DFT results

Compound  Symmetry  System  experiment  Theory  Remark  Result
Li2Mg2O5Sr2  P-3m1  -  -  PBE  -  calculated Eg 3.24 eV
hexagonal Li3Sb  P63/mmc  -  Li3Sb (Fm-3m): smallest direct gap 3.1 eV (film, optical)  HSE06@PBE  -  calculated min. direct gap 2.468 eV
Te8WZr  P422  -1% biaxial strain parallel to (110)  -  PBEsol  -  calculated Eg 0.00 eV
ClCuFH  R3m  +2% biaxial (0001) strain at constant perpendicular cell length  -  LDA  doubtful  hole effective mass (harmonic mean over directions) 0.805 m_0